First-principles data

Al4NiCaSi2 (0001) (P-3m1), alternate slab termination, spin-restricted by DFT-r2SCAN => surface energy γ 1.2 J/m2
CoDySi3 (I4mm), H interstitial defect (H_i) by DFT-r2SCAN (remark: 4f moments left out) => interstitial hydrogen binding energy -0.64 eV, V(host + one H atom) − V(host) 2.9 Å3, change in the cell's net magnetic moment due to a single hydrogen interstitial 0.00 μ_B
kyanite (Al2SiO5) (P-1) by DFT-r2SCAN => volumetric mass density 3.67 g/cm^3, ΔE vs. competing phases -6 meV/atom, crystal binding energy relative to isolated atoms 6.46 eV atom⁻¹ [expt.: density 3.674 g/cm³ (kyanite, end-member composition)]
Si with 3×10¹³ cm⁻³ Al at +0.38% strain by VASP (PBEsol) => dopant ionization energy 40.3 meV, root-mean-square radius 2.67 nm, freeze-out temperature Tf 52.1 K
Sn2Au2Cs (P-3m1) by DFT-r2SCAN => ΔHf -0.2 eV atom⁻¹
TiN/2.75 nm HfO2/0.4 nm SiO2 (cap plane: 1 La + 1 Sc, O-plane vacancies: 3, contact-plane vacancies: 4) by DFT-PBEsol => interface separation work (W_sep) 7.84 J/m2
Be2CaAs2 (P-3m1) by r²SCAN+rVV10 => ΔHf -0.8 eV atom⁻¹
HfAlCuSe4 (I-4) by DFT-r2SCAN => volumetric mass density 5.51 g/cm^3, ΔE vs. competing phases 176 meV/atom, crystal binding energy relative to isolated atoms 4.34 eV atom⁻¹
ZrSiO4 (I41/amd) by HISS => computed Eg (HISS) 7.43 eV, computed excess of the smallest direct bandgap over the fundamental bandgap at the HISS level 0.31 eV [expt.: band gap 6.5 eV (body-centred tetragonal, approximate)]
ThCuNS (P4/nmm) by r²SCAN+rVV10 => volume 17 A^3/atom
Se-doped Al32Ga16N48 under +2% strain by VASP (PBEsol, Makov-Payne) => (+/−) transition level depth -0.471 eV, defect photoionization energy 0.652 eV
Ra2TeSe (R-3m) by r²SCAN+rVV10 => ΔHf -2.1 eV atom⁻¹
ThCr2Si2-type Ir2YSi2 by DFT-r2SCAN => volumetric mass density 10.74 g/cm^3, ΔE vs. competing phases -104 meV/atom, crystal binding energy relative to isolated atoms 6.71 eV atom⁻¹, DOS at EF 0.35 per eV per atom
NiAg2O2 (C2/m) by DFT-r2SCAN => volume 12 A^3/atom [expt.: volume 11.82 Å³/atom (diffraction)]
Ga5CoHf (P4/mmm), pH: 7 by a Pourbaix diagram (r²SCAN, with tabulated energies of ions and oxides) => ΔG_pbx (pH 7, 0 V) 1.64 eV atom⁻¹, fraction of atoms, not counting oxygen and hydrogen, that pass into solution or the gas phase at pH 7 and a potential of 0 V 14 %, Pilling–Bedworth ratio for the O-containing solids formed at pH 7 and 0 V 1.5
HgBaO2 (R-3m) by DFT-r2SCAN => net magnetic moment μ 0.0 μB/atom
Be9Te6Se2Br2 (P222) by r²SCAN+rVV10 => ΔHf -0.6 eV atom⁻¹
GaAs, doped with 10^15.5 cm⁻³ Be, grown at 600 °C with anion share 0.5 by our DFT code (r²SCAN) => log₁₀ of the free-hole density nh in cm⁻³ 15.50, solute supersaturation Δμ -1.44 eV
wurtzite GaP (P63mc) by DFT-r2SCAN => net magnetic moment μ 0.0 μB/atom
ZnPbLi2O4 (I-4), gap: HSE06 by the Bethe-Salpeter equation (on r²SCAN's bands) => Eb^BSE (lowest singlet exciton) 0.244 eV, splitting between the lowest singlet and the lowest bright exciton 0.000 meV, energy difference ΔE between the first non-dark singlet state and the lowest singlet state 0.000 meV, first bright exciton's total oscillator strength 0.69 per nm³, lowest bright exciton oscillator strength for optimally polarised light 1.0 per nm³, E(S1) − E(T1) 119.4 meV
BeNi3 (111) (Pm-3m), non-spin-polarized by DFT-PBE => vacuum work function 5.0 eV
TlLaTeSe (P3m1), (11-20) surface by r²SCAN+rVV10 => surface energy γ 0.7 J/m2
Ta3N4H (R-3m) by r²SCAN+rVV10 => ΔHf -0.9 eV atom⁻¹
SnIrHf (P-62m) by DFT-r2SCAN => ΔHf -0.8 eV atom⁻¹
cubic WC by DFT-r2SCAN => net magnetic moment μ 0.0 μB/atom
Ga2MgBaC6 (R3m) by DFT-r2SCAN => ΔHf -0.1 eV atom⁻¹
Pd2LaGe2 (103) (I4/mmm) by PET-MAD (on structures that it relaxed, not DFT) => energy barrier for dissociating gaseous H2 on the surface from a machine learning force field (MLFF), with structures optimised by the same model 0.17 eV, MLIP activation barrier Ea for dissociation of adsorbed H2 at MLIP-optimized geometries 0.23 eV
Rb2CsBN2 (101) (I4/mmm), same orientation, cut at a different position by r²SCAN+rVV10 (remark: may be polar) => surface energy γ 0.5 J/m2
TiO2 (P4/nmm) by r²SCAN+D4 => volumetric mass density 4.23 g/cm^3, ΔE vs. competing phases 296 meV/atom [expt.: TiO2 (α): density 4.14 g/cm³]
chalcopyrite SnZnP2 (I-42d) by r²SCAN+rVV10 => net magnetic moment μ 0.0 μB/atom
Na2SO3 (P-3) by G₀W₀@r²SCAN (without spin-orbit coupling, for such light atoms) => computed smallest direct gap from G0W0 with spin-orbit coupling 8.70 eV, computed energy of the minimum direct gap above Eg in G₀W₀ with SO coupling 0.22 eV
AlZr2N (P63/mmc) by DFT-r2SCAN => net magnetic moment μ 0.0 μB/atom